First-principles data

Formula	Symmetry	Case	Method	Remark	Result	lab value
Ag2Pb3	P63/mmc, no. 194	-	GGA-PBEsol	-	lowest optical phonon frequency at Γ (imaginary shown as negative) 27.98 cm^-1	-
Bi6S2Te7	C2/m, no. 12	-	r²SCAN+D3(BJ)	-	lattice parameter a 20.90 Å; unit-cell parameter b 4.312 Å; length of lattice vector c 14.27 Å; ρ 7.366 g/cc; mean nearest-neighbour distance 2.960 Å; lattice angle β of the conventional cell 129.2 °	-
CrMnPt4Al2	P4mm, no. 99	-	GGA-PBEsol	-	E_f -0.63 eV atom⁻¹	-
Ti2AuAg	Pmma, no. 51	in the Zr2AuAg lattice	GGA-PBEsol	-	average DOS within approximately ±0.2 eV of the Fermi level 0.700 states/eV per atom	-
L12 USn3	-	-	r²SCAN	not the ground state; doubtful	spin polarization ratio near the Fermi energy 24.87 %; G_VRH 30.20 GPa; modulus of elasticity (Hill average) 77.78 GPa; C11 95.18 GPa; C12 44.00 GPa; C44 33.73 GPa	-
SrBa2Te3	P-3m1	-	DD-RSH-CAM	-	calculated lowest direct bandgap 3.195 eV	-
VPd	P4/mmm, no. 123	-	GGA-PBEsol	-	average volume per atom 13.6 Å³/atom	-
silver(II) triflate	P-1, no. 2	-	rev-vdW-DF2	-	average volume per atom 13.6 Å³/atom	volume = 13.86 Å³/atom (293 K, diffraction)
Cd4SSeTe2	P-4m2, no. 115	-	LDA	-	calculated lowest direct bandgap 0.381 eV	-
Ti6NiAs2	P-62m, no. 189	-	SevenNet-l3i5 (machine-learned potential)	-	G_VRH 36.47 GPa; modulus of elasticity (Hill average) 99.12 GPa; C11 150.5 GPa; C12 99.73 GPa; C13 98.61 GPa; C33 158.1 GPa	-
Ba2HfOS3	Immm	-	vdW-DF-cx	-	direction-averaged hole mass mh (harmonic mean) 0.591 mₑ	-
VPtS4	P2/m	-	rev-vdW-DF2	-	V-site bond length averaged over the 6 nearest neighbours 2.385 Å	-
Ti5C2N3	Immm, no. 71	(001) biaxial strain, ε = -3%	PBEsol+DMFT	-	largest persistent d-electron local moment in the paramagnet 0.099 Bohr magnetons; maximum instantaneous local moment of a d shell 1.479 Bohr magnetons; quasiparticle mass renormalisation 1.132	-
V4AgAuS8	Cm, no. 8	under 1.5 GPa	r²SCAN	-	average volume per atom 18.7 Å³/atom	-
MnNbO3	R-3	-	r²SCAN	-	E_f -2.45 eV atom⁻¹	-
Hf2IrRhPd2Ga2	P-4m2, no. 115	-	r²SCAN	-	average DOS within approximately ±0.2 eV of the Fermi level 0.553 states/eV per atom	-